Simulation summary

FePt5 in C2/m, -1% biaxial strain in the (100) plane
functional: GGA-PBEsol
calculated VBM–CBM gap: 0.00 eV

monoclinic Be2 F3 I1 in Cm, no. 8, +0.5% uniaxial strain along [010]
functional: DD-RSH-CAM
calculated VBM–CBM gap: 8.49 eV

YOI in R-3m, -2.4% biaxial strain in the (0001) plane
functional: HSE06+D3(BJ)
calculated VBM–CBM gap: 2.97 eV

TiIr in Pm-3m, at 8 GPa
functional: HSE
calculated VBM–CBM gap: 0.00 eV
experiment: TiIr (phase not stated) at ambient pressure: band gap 0 eV (a metal, no gap)

tetragonal barium indium oxide BaIn2O4 in I4/mmm, no. 139
functional: HSE06+D3(BJ)
calculated VBM–CBM gap: 2.41 eV
experiment: BaIn2O4 (monoclinic, P21/c): band gap 2.8 eV (powder, diffuse reflectance)

La4GeAsSe2 in P2/m
functional: vdW-DF-cx
calculated VBM–CBM gap: 0.00 eV

monoclinic Au1 H2 Na1 S2 in Pm, no. 6
functional: PBE0
calculated VBM–CBM gap: 2.85 eV

tetragonal intermetallic Ta4VMn5 in P4/mmm, no. 123, -1% biaxial strain in the (001) plane
functional: GGA-PBEsol
calculated VBM–CBM gap: 0.00 eV

hexagonal boron nitride (BN) in P-6m2, no. 187, +3% uniaxial strain along [1-100]
functional: HSE
calculated VBM–CBM gap: 5.51 eV
experiment: unstrained BN (P-6m2): optical gap 6.04 eV (deep-UV cryogenic micro-photoluminescence of the exciton)

Ag2InSbSe4 in I-4m2, -0.5% biaxial strain in the (001) plane
functional: HSE
calculated VBM–CBM gap: 0.00 eV

hexagonal Cu1 Hf6 Se1 Te1 in P-6, no. 174
functional: r²SCAN
calculated VBM–CBM gap: 0.00 eV

C4H6O4 in P21/c
functional: MN12-SX
calculated VBM–CBM gap: 5.59 eV

orthorhombic intermetallic NiIn in Cmmm, no. 65, at 9 GPa
functional: HSE
calculated VBM–CBM gap: 0.00 eV

NaTaO2 in P63/mmc
functional: HSE
calculated VBM–CBM gap: 2.24 eV

Sn2Ge2Si3 in R3m, -0.8% biaxial strain in the (0001) plane
functional: BEEF-vdW
calculated VBM–CBM gap: 0.00 eV

rhombohedral As3 B5 P1 Sb1 in R3m, no. 160
functional: GFN1-xTB (tight binding)
calculated VBM–CBM gap: 0.87 eV

C10H6O6 in C2/c, at 4.5 GPa
functional: HSE06+D3(BJ)
calculated VBM–CBM gap: 3.08 eV

CoPtNi2Si4 in I4mm
functional: GGA-PBEsol
calculated VBM–CBM gap: 0.00 eV

W4Te3 in R-3m
functional: vdW-DF-C09
calculated VBM–CBM gap: 0.00 eV

Bi3O4At in P4/mmm
functional: HSE
calculated VBM–CBM gap: 1.25 eV

tetragonal intermetallic ReNi2Pd2Cu3 in P4mm, no. 99
functional: PBEsol+SOC
calculated VBM–CBM gap: 0.00 eV

orthorhombic intermetallic CoRu2 in Cmcm, no. 63, on the lattice of CoNi2
functional: GGA-PBEsol
calculated VBM–CBM gap: 0.00 eV

trigonal Al1 As3 Ga3 P1 in P3m1, no. 156
functional: SCAN+rVV10
calculated VBM–CBM gap: 1.12 eV

C2H2Cl4 in P21/c
functional: MN12-SX
calculated VBM–CBM gap: 6.73 eV

tetragonal intermetallic VCo5Cu2 in I4/mmm, no. 139
functional: PBEsol+DMFT
calculated VBM–CBM gap: 0.00 eV

tetragonal magnesium thallium cadmium fluoride MgTl2CdF6 in P4/mmm, no. 123, at 3 GPa
functional: HSE
calculated VBM–CBM gap: 5.04 eV

orthorhombic Cu2 Se2 Te1 Ti1 in Imm2, no. 44
functional: r²SCAN
calculated VBM–CBM gap: 0.47 eV

hexagonal intermetallic CaInSn in P63/mmc, no. 194
functional: WC
calculated VBM–CBM gap: 0.00 eV

Br2 Co1 Cr1 S2, 2D sheet, -2% uniaxial strain along a shortest lattice vector
functional: HSE
calculated VBM–CBM gap: 1.41 eV

orthorhombic As1 B1 Ti2 in Cmcm, no. 63
functional: DFT-LDA
calculated VBM–CBM gap: 0.00 eV

chalcopyrite cadmium silicon phosphide
functional: HSE12s
calculated VBM–CBM gap: 1.97 eV
experiment: band gap 2.1 eV (chalcopyrite, 300 K)

C4H4N2O3 in P-1, at 6 GPa
functional: r2SCAN+D4
calculated VBM–CBM gap: 2.49 eV